Calculated properties

At the r²SCAN level, the (100) surface plane of Zr2Co2Au [P4/mbm] (t_film = 6.9 Å) shows a density of states N(E) averaged over approximately EF ± 0.2 eV of 0.858 states/eV per atom.
At the r²SCAN level, Re substituting for Ge in MgLa2GeO6 [R-3] (1 in 4) (remark: doubtful: two programs disagree under PBEsol) shows a substitution energy E_sub of 1.50 eV.
At the r²SCAN level, a neutral W-on-Mo antisite defect in WMoSe4 [R3m] (supercell of 24 atoms) shows a computed largest energy gap near the Fermi level of 1.087 eV and a computed ε(lowest unoccupied) − ε(highest occupied) of 1.087 eV. In the lab, Mo0.5W0.5Se2 (monolayer, P63/mmc) shows an optical gap of 1.65 eV (monolayer, 12 K, photoluminescence).
According to HISS, the (110) surface plane of Sc3PdAg2 [P4/mmm] (t_film = 9.4 Å) (remark: doubtful: it includes the strain energy of another functional's geometry) has a surface energy of 1.25 J/m2.
According to r²SCAN, a neutral P-on-As antisite in Rb2AsP2 [Fmmm] (50-atom cell, from the pure elements) has an energy of formation of -0.10 eV.
At the r2SCAN+rVV10 level, the (110) surface plane of Mg5Sn2 [Ibam] (t_film = 13.1 Å) (remark: doubtful: it includes the strain energy of another functional's geometry) shows a surface energy of 0.62 J/m2.
At the HSE level, the (0001) surface plane of Ba3MnN3 [P6_3/m] (t_film = 13.6 Å) shows a work function φ of 2.33 eV.
At the MGGAC level, the (11-20) surface plane of Mg2B [P-3m1] (t_film = 9.4 Å) shows a computed band gap Eg of 0.00 eV.